Computed values

Within HSE, Rb5AuSn4 (space group P-1) is found to have a calculated least direct gap of 0.96 eV. TlF3 (space group R-3c) was studied in r2SCAN+rVV10, where its volume equals 15.0 Å³ per atom. In experiments on TlF3 (Pnma), the volume is 12.25 Å³/atom (diffraction). V2W (space group P-3m1) was studied in r²SCAN, where its density equals 11.18 g/cm³, its energy above competing phases equals -8 meV/atom, its cohesive energy equals 5.83 eV/atom and its states at Fermi level equals 1.12 per eV per atom. Within r2SCAN+rVV10, WMoOBr7 (space group P1) is found to have a density of 4.69 g/cm³, an energy above competing phases of 31 meV/atom and a cohesive energy of 3.64 eV/atom. Within r²SCAN, LiVMoO6 (space group Cm) is found to have a density of 3.96 g/cm³, an energy above competing phases of 11 meV/atom and a cohesive energy of 5.53 eV/atom. Cr2SiO4 (space group Fddd) (double counting: following, kelvin: 600) was studied in PBEsol+DMFT at 600 K, paramagnetic, where its gap of the paramagnet by DMFT equals 2.4 eV, its paramagnet's largest lasting local moment along one axis by DMFT equals 3.9 μB and its largest instantaneous local moment along one axis by DMFT equals 3.93 μB. La3HfSb5 (space group P63/mcm) was studied in r²SCAN, where its volume equals 28.8 Å³ per atom. Within r²SCAN, TiReP (space group Pnma) (no spin) is found to have a formation energy of -0.82 eV per atom. MgMn2(BO3)2 (space group P21212) was studied in r2SCAN+U, where its volume equals 10.1 Å³ per atom. CrCoB2 (space group Pmmn) was studied in GGA-PBE, where its density equals 6.82 g/cm³, its energy above competing phases equals 13 meV/atom, its cohesive energy equals 5.86 eV/atom and its states at Fermi level equals 0.46 per eV per atom. Within r²SCAN, Tl3CrS4 (space group I-43m) is found to have a formation energy of -0.54 eV per atom. RbFeO2 (space group P4_12_12) was studied in r²SCAN, where its formation energy equals -1.78 eV per atom. Within r2SCAN+rVV10, Zn2P2S6 (space group P-1) is found to have a formation energy of -0.53 eV per atom. K4Nb3O8(OH)2 (space group Amm2) was studied in r²SCAN, where its volume equals 12.2 Å³ per atom. Within r²SCAN, BaCo5Sb3 (space group Cmcm) is found to have a formation energy of -0.10 eV per atom. Within r2SCAN+U, LiV4O5 (space group Pm) is found to have a volume of 9.6 Å³ per atom. MnVF8 (space group P21) was studied in r2SCAN+U+rVV10, where its formation energy equals -2.73 eV per atom. Within GGA-PBE, Re3As (space group Pm-3n) (no spin) is found to have a formation energy of 0.78 eV per atom. PrAu5Zn (space group I-4m2) was studied in r²SCAN, where its volume equals 19.4 Å³ per atom. Within evGW0 from r2SCAN, NaInS2 (space group R-3m) is found to have a least direct gap by evGW0 of 3.66 eV. orthorhombic SrH2 was studied in HSE, where its calculated least direct gap equals 4.92 eV, its density equals 3.35 g/cm³ and its energy above competing phases equals -516 meV/atom. When it is measured, the density is 3.26 g/cm³ (orthorhombic). LiO3 (space group Fdd2) was studied in r²SCAN, where its density equals 2.19 g/cm³ and its cohesive energy equals 3.18 eV/atom. Within r²SCAN, WFe3Co2Al4 (space group P4/nmm) is found to have a density of 8.20 g/cm³, a cohesive energy of 4.87 eV/atom and a states at Fermi level of 0.194 per eV per atom. MnTcBr6 (space group R3) (double counting: following, kelvin: 600) was studied in PBEsol+DMFT at 600 K, paramagnetic, where its paramagnet's gap by DMFT equals 1.8 eV, its paramagnet's largest lasting local moment along one axis by DMFT equals 4.8 μB and its largest instantaneous local moment along one axis by DMFT equals 4.82 μB.